Simulation summary

Compound	Symmetry	System	Method	Remark	Result	measured
CaPdPO6	#149	-1.2% equibiaxial strain in (0001)	DFT-r2SCAN	-	volume 11.3 Å^3/atom	-
AsTe	#15	at 3 GPa	r2SCAN+D3(BJ)	-	DOS within ~0.4 eV of E_F 0.242 states/eV per atom	-
Hf4Co2Cu	#166	uniaxial [0001] strain of +1.2%	DFT-PBEsol	-	DOS within ~0.2 eV of E_F 1.007 states/eV per atom; elastic strain energy 0.612 meV/atom; uniaxial stress σ (positive in tension) 1.063 GPa	-
Ti3Rh6SnPb2	Immm	-	DFT-HSE06	-	enthalpy of formation -0.78 eV atom⁻¹	-
Ti2NbSb	#40	under biaxial strain of -2.25% in the (001) plane, other dimensions fixed	LAK	-	DOS within ~0.2 eV of E_F 1.150 states/eV per atom	-
HfZrTiN3	#10	-	DFT-PBEsol	-	enthalpy of formation -1.94 eV atom⁻¹	-
Zr2S3Se	Fmm2	at 12 GPa	r2SCAN+D3(BJ)	-	volume 17.0 Å^3/atom	-
BaSb	#225	-	PET-MAD-S 1.6 (machine-learned potential)	-	volume 44.0 Å^3/atom	-
GdY3Sc4O12	Pm	-	HISS	doubtful	electron effective mass 2.10 m0	-
Ir2AgRu4	#44	-	PBEsol+DMFT	-	maximum PM-phase persistent d-shell moment 0.190 μ_B; maximum instantaneous local moment of a d shell 1.601 μ_B; quasiparticle mass renormalisation 1.155	-
ZnO	R3m	-3% biaxial strain in the (10-10) plane	DFT-HSE06	-	theoretical band-gap energy 2.41 eV	unstrained ZnO (phase not stated): band gap 3.37 eV (intrinsic ZnO)
Lu	#194	uniaxial [11-20] strain of +1.5%	SevenNet-l3i5 (machine-learned potential)	without LO-TO splitting	ω_max(Γ) 95 cm⁻¹	-
AgAuCl4	C2/m	-	HSE06+D3	-	lattice constant a 7.536 Å; lattice parameter b 6.832 Å; c 7.521 Å; calculated density 4.438 g/cm³; mean NN distance 2.342 Å; conventional-cell β 120.3 °	-
SnCl3Br	#31	at 1 GPa	rev-vdW-DF2	-	hole effective mass m_h* harmonically averaged over directions 1.645 m0	-
CGa4Cl6O	#160	-	DFT (LDA)	-	volume 23.2 Å^3/atom	-
YSi2	#191	-	DFT-PBEsol	-	volume 18.6 Å^3/atom	volume 17.53 Å³/atom (diffraction)